Task: estimate the DFT (r2SCAN) result for MgY₂O₄ (Cmce, orthorhombic).
Answer: average electron effective mass 1.16 m_0

Q: What does TASK give for Na₄SrP₂ (R3̄m, rhombohedral)?
A: The hole conductivity effective mass (directional harmonic mean) is 0.893 m_0.

Task: estimate the rSCAN result for ordered Mo₀.₅W₀.₅Rh₃ (P6̄m2, hexagonal) (remark: doubtful: it includes the strain energy of another functional's geometry).
Answer: WRh₃–MoRh₃ mixing energy (P63/mmc endmembers as reference) -0.650 meV per atom

Task: estimate the DFT (r2SCAN) result for Zn₂AlNO₂ (Cmc2₁, orthorhombic).
Answer: atomic volume 11 Å³ per atom

Task: estimate the DFT (LDA) result for Bi₂ScAlO₆ (R3, rhombohedral) (remark: doubtful).
Answer: hole conductivity effective mass (directional harmonic mean) 2.030 m_0

Q: What does DFT (r2SCAN) give for MoN (R3m) (on the lattice of TiN)?
A: The calculated band gap Eg is 0.0 eV.
In experiments on unstrained MoN (hexagonal, ordered, P63mc), the band gap is 0 eV (a metal, no gap).

Task: estimate the HSE06+D3(BJ) result for ZrTi₂SnS₈ (P2/m, monoclinic) (+1.5% equibiaxial strain in (001), other strain components zero).
Answer: calculated direct band gap 1.251 eV

Task: estimate the MACE-MPA-0 (machine-learned potential) result for Sc₄Au₃Cd (R3̄m, rhombohedral) (at p = 3 GPa) (remark: without LO-TO splitting).
Answer: top zone-centre optical mode 195 cm^-1

Task: estimate the DFT (r2SCAN) result for CuAl₂AsSe₂ (I4̄m2, tetragonal).
Answer: average electron effective mass 0.21 m_0

Q: What does PET-OMat-S (machine-learned potential) give for TiSi₃C₄ (Amm2, orthorhombic) (under biaxial strain of -1% in the (001) plane)?
A: The average κL at 300 K is 107.2 W m-1 K-1 and the mean κ_lat of the monoisotopic crystal at T = 300 K is 117.8 W m-1 K-1.

Task: estimate the MACE-MPA-0 (machine-learned potential) result for BaRh₂As (R3̄m, rhombohedral) (constrained to the BaRh₂Sb lattice).
Answer: lowest optical phonon frequency at Γ (imaginary shown as negative) 42.77 cm^-1

Task: estimate the DFT (r2SCAN) result for InGaAl₂P₄ (I4̄, tetragonal).
Answer: lowest optical phonon frequency at Γ (imaginary shown as negative) 100.6 cm^-1, average κL at 300 K 28.65 W m-1 K-1, κL perpendicular to c at 300 K 29.41 W m-1 K-1, c-axis lattice thermal conductivity at 300 K 27.13 W m-1 K-1 and mean κ_lat of the monoisotopic crystal at T = 300 K 28.95 W m-1 K-1

Task: estimate the DFT-PBEsol result for L12 TiPt3 (Pm-3m).
Answer: average vF 2.447 10⁵ m/s

Q: What does rVV10 give for WTiMo₂Te₈ (Pmm2, orthorhombic)?
A: The density of states within about 0.4 eV of the Fermi energy is 0.498 states/eV per atom, the GH is 22.16 GPa, the E_Hill is 55.78 GPa and the νH is 0.259.

Task: estimate the r2SCAN+SOC result for fct iron platinum (at p = 12 GPa).
Answer: density of states within about 0.2 eV of the Fermi energy 0.573 states/eV per atom, highest spin magnetic moment among all atomic sites 3.171 μB and maximum absolute site-resolved orbital moment m_orb 0.056 μB
Measurements on FePt (P4/mmm) find an ordered moment of 2.8 μB (for Fe, by neutron diffraction, on a bulk sample).

Task: estimate the r2SCAN+rVV10 result for In3GaAsSb3 (R3m).
Answer: E_f -0.2 eV atom⁻¹

Q: What does PET-OMAD-S (machine-learned potential) give for GaBN₂ (P4̄m2, tetragonal)?
A: The average κL at 300 K is 84.99 W m-1 K-1, the κL perpendicular to c at 300 K is 90.39 W m-1 K-1, the c-axis lattice thermal conductivity at 300 K is 74.20 W m-1 K-1 and the mean κ_lat of the monoisotopic crystal at T = 300 K is 94.56 W m-1 K-1.

Task: estimate the WC result for TaRu₂Si (P4/mmm, tetragonal).
Answer: density of states within about 0.2 eV of the Fermi energy 0.629 states/eV per atom and average vF 4.648 10⁵ m/s

Task: estimate the DFT-PBEsol result for ZrCuAl₂ (P4/mmm, tetragonal).
Answer: second-order elastic constant C13 79.16 GPa, second-order elastic constant C33 198.1 GPa, second-order elastic constant C44 95.94 GPa, Drude plasma energy ħω_p averaged over directions 4.701 eV, basal-plane Drude plasma energy ħω_p 4.416 eV and intraband plasma frequency ωp (E ∥ c) 5.223 eV

Q: What does DFT (r2SCAN) give for cubic antiperovskite Ca₃GeO (Pm3̄m, cubic) (under uniaxial strain of -0.75% in the [001] direction) (remark: without LO-TO splitting)?
A: The top zone-centre optical mode is 364 cm^-1.

Q: What does HSE06+BSE give for CN (Pnnm)?
A: The n(589 nm) with excitonic effects is 2.277.
In the lab, CN (Pbca) shows a refractive index of 1.462 (film, at 670 nm, 100 K, two-laser interferometry).

Q: What does HSEsol+SOC give for V₄MoC₄ (I4/m, tetragonal)?
A: The density of states within about 0.2 eV of the Fermi energy is 0.340 states/eV per atom.

Task: estimate the hybrid DFT (HSE06) result for HfTiCoNi (Amm2).
Answer: lowest optical phonon frequency at Γ (imaginary shown as negative) 94.81 cm^-1

Q: What does hybrid DFT (HSE06) give for LaRhAs (P6₃/mmc, hexagonal)?
A: The atomic volume is 22 Å³ per atom.
In the lab, LaRhAs (I41md) shows a volume of 21.84 Å³/atom (diffraction).

Q: What does TASK give for La₂LuScO₆ (P6̄m2, hexagonal)?
A: The average electron effective mass is 0.55 m_0.

Task: estimate the DFT-PBEsol result for Mg2HfZn6 (P6/mmm).
Answer: density of states within about 0.2 eV of the Fermi energy 0.420 states/eV per atom, GH 40.96 GPa, E_Hill 105.5 GPa, second-order elastic constant C11 159.5 GPa, second-order elastic constant C12 58.21 GPa and second-order elastic constant C13 47.96 GPa

Q: What does PET-OMat-S+D3(BJ) (machine-learned potential) give for AgHg2InSe3S (Cm) (remark: without LO-TO splitting)?
A: The top zone-centre optical mode is 283 cm^-1.

Q: What does DFT (r2SCAN) give for Li₆SbO₅I (F4̄3m, cubic) (constrained to the Li₆PO₅I lattice) (remark: without LO-TO splitting)?
A: The top zone-centre optical mode is 790 cm^-1.

Task: estimate the PET-MAD-S 1.6+D3(BJ) (machine-learned potential) result for RaAl2Br6 (R3).
Answer: atomic volume 35 Å³ per atom

Q: What does DFT (r2SCAN) give for tungsten digermanide (I4/mmm, tetragonal) (under biaxial strain of -1% in the (001) plane)?
A: The unit-cell parameter a is 3.290 Å, the unit cell dimension c is 8.220 Å, the density is 12.29 g/cm3, the average nearest-neighbour interatomic distance is 2.674 Å, the minimum first-shell coordination distance d_min of W is 2.682 Å and the maximum first-shell bond length around tungsten is 2.775 Å.
As measured, WGe2 (β, MoSi2 type, I4/mmm) has a = 3.32, c = 8.192 Å (synthesised at high pressure). As measured, unstrained WGe2 (MoSi2 type, I4/mmm) has a density of 12.1 g/cm³ (X-ray density, Ge-rich limit of homogeneity range, X-ray powder diffraction).

Task: estimate the PET-OMat-S (machine-learned potential) result for CuGe₂Sb₃ (Cm, monoclinic).
Answer: largest normal-mode wavenumber at the simulation cell's Brillouin-zone center 211.1 cm^-1

Task: estimate the DFT-PBEsol result for SrAg₄Sb₂ (R3̄m, rhombohedral).
Answer: calculated band gap Eg 0.0 eV